Calculations on HfCSi2O8 (space group P3) with r2SCAN yield a me* of 0.66 m_0.
Calculations on CuCrTe2 (space group R-3m) with PBEsol yield a volume of 26.1 A^3/atom.
With r2SCAN, we obtain for InBi (space group P-6m2) (+2% uniaxial strain along [0001]) a unit-cell parameter a of 3.387 Å, a mass density of 8.929 g/cc, a mean distance to the closest neighbouring atom of 3.387 Å, a d_min(In–first shell) of 3.387 Å and an average lateral strain of -0.259 %.
With MACE-MPA-0 (machine-learned potential), we obtain for LaAuGa2Al4 (space group P4/mmm) a C44 of 57.58 GPa, an isotropic Poisson ratio (VRH) of 0.282, an aggregate compressional wave velocity VP of 4.946 km s⁻¹, a S-wave velocity of the polycrystalline material of 2.726 km s⁻¹ and a ΘD (elastic) of 334.8 K.
With r2SCAN+D3(BJ), we obtain for HfVPt2Se8 (space group P2/m) (spin-restricted) a unit-cell parameter a of 6.196 Å, a length of lattice vector b of 3.657 Å, a lattice constant c of 11.80 Å, a mass density of 7.774 g/cc and a mean distance to the closest neighbouring atom of 2.525 Å.
Experiment gives unstrained SnNb2O6 (C2/c) a band gap of 2.3 eV. With r2SCAN, we obtain for foordite (tin niobate) (uniaxial strain ∥ [100]: -3.6%, transverse dimensions constant) a calculated energy band gap of 1.77 eV.
Calculations on C18H18Br2N2O2 (space group P-1) with r2SCAN+D3(BJ) (remark: doubtful) yield a me* of 2.55 m_0.
With r2SCAN+D3(BJ), we obtain for C6H8N3O5Re (space group P-1) (at 4 GPa) a calculated minimum direct band gap of 3.395 eV.
Calculations on Mg3AsCl3 (space group Pm) with PBEsol yield a me* of 0.30 m_0.
With PBEsol+DMFT, we obtain for CrAl8 (space group I4/mmm) a largest long-lived d-shell local moment in the paramagnetic state of 2.262 μB and a largest instantaneous d-shell magnetic moment of 2.873 μB.
With rev-vdW-DF2, we obtain for LuCuSn2 (space group P4/nmm) (remark: doubtful) an electronic density of states near the Fermi level (within about 0.2 eV) of 0.375 states/eV per atom.
Calculations on Cu5PdNi2 (space group I4/mmm) with EAM (force field) yield a volume of 12.0 A^3/atom.
Calculations on MnGa2Se4 (space group I-4) (+1% uniaxial strain along [001], other dimensions held) with WC yield a magnetic moment of 0.71 Bohr magnetons per atom.
With PBE0-1/3, we obtain for Y3O4Br (space group P4/mmm) a calculated minimum direct band gap of 4.904 eV.
Calculations on Ga2Te2ClBr (space group Cm) with r2SCAN+rVV10+SOC yield a volume of 31.7 A^3/atom.
Calculations on KC2N2I (space group C2/m) (+1% uniaxial strain parallel to [010]) with PBEsol yield a calculated minimum direct band gap of 4.599 eV.